Simulation summary

## Sn₃Sr₂BaO₉ (space group P3̄m1, no. 164)
LAK results
remark: doubtful
hole effective mass (harmonic mean over directions): 1.066 m₀

## WTe2, sheet
r²SCAN results
remark: without LO-TO splitting
highest-frequency Γ mode without LO–TO splitting: 246 1/cm

## monoclinic sodium carbonate, +3.6% biaxial strain in the (100) plane
GGA-PBE results
unit-cell parameter a: 8.773 angstrom
cell length b: 5.532 angstrom
lattice parameter c: 6.365 angstrom
ρ: 2.331 g cm⁻³
⟨dNN⟩: 1.691 angstrom
min. Na–1NN distance: 2.344 angstrom
observed: Na2CO3 (C2/m): a = 8.92, b = 5.245, c = 6.05 Å (single crystal, 295 K, single-crystal X-ray diffraction, on the paper's own axes); unstrained Na2CO3 (C2/m): density = 2.53 g/cm³ (293 to 298 K)

## GaB₂N₂P (space group P3m1, no. 156), at 12 GPa
GLLB-SC results
hole effective mass (harmonic mean over directions): 0.373 m₀

## Mn₂CaSb₂ (space group P3̄m1, no. 164)
PET-OMat-S (machine-learned potential) results
lowest zone-centre optic mode frequency (negative when imaginary): 47.87 1/cm

## Ga₂NSb (space group P3m1, no. 156)
GGA-PBEsol results
ρ: 6.095 g cm⁻³
⟨dNN⟩: 2.151 angstrom
unit-cell parameter a: 3.593 angstrom
lattice parameter c: 6.707 angstrom
average distance from the Sb site to its 4 nearest neighbors: 2.636 angstrom

## ordered Sn₀.₄Si₀.₆C (space group R3m, no. 160), +3% biaxial strain in the (10-10) plane, other dimensions held
GGA-PBEsol results
hole effective mass (harmonic mean over directions): 0.436 m₀
strain-induced change in total energy: 29.89 meV atom⁻¹
half-trace of the in-plane stress tensor (compression negative): 12.04 GPa

## Sr2TiN2I2 (space group I4/mmm)
GGA-PBEsol results
ρ: 5.249 g cm⁻³
⟨dNN⟩: 2.521 angstrom
unit-cell parameter a: 4.141 angstrom
lattice parameter c: 18.63 angstrom
average I-site bond length (first coordination sphere): 3.112 angstrom

## Al₂GaIn₂Sb₅ (space group Cm, no. 8)
PET-MAD-S 1.6 (machine-learned potential) results
E_f: -0.2 eV atom⁻¹

## BiSbSe₃, 2D form, -1.2% biaxial strain in its plane
HSE results
calculated minimum direct band gap: 1.528 eV

## InBAs₂ (space group R3m, no. 160)
r²SCAN results
DOS within ~0.2 eV of EF: 0.051 states/eV per atom

## NbSiCSn (space group P3m1, no. 156)
GGA-PBEsol results
total density of states (TDOS) at EF: 0.971 states/eV per atom

## FeMnLaGe₂ (space group I4̄m2, no. 119)
GGA-PBE results
remark: doubtful
mean atomic volume: 18 Å³/atom

## La2PbS4 (space group I-42d)
GGA-PBEsol results
unit-cell parameter a: 8.685 angstrom
lattice parameter c: 8.643 angstrom
ρ: 6.248 g cm⁻³
⟨dNN⟩: 2.900 angstrom
min. La–1NN distance: 2.888 angstrom
longest La bond length in the first coordination shell: 3.113 angstrom

## Au₃KS₂ (space group C2/m, no. 12), -2.25% biaxial strain in the (001) plane, other dimensions held
GGA-PBE results
me*: 0.39 m₀

## Ruddlesden–Popper Nb₂SrLi₂O₇ (space group I4/mmm, no. 139)
revTPSS results
calculated energy gap: 1.6 eV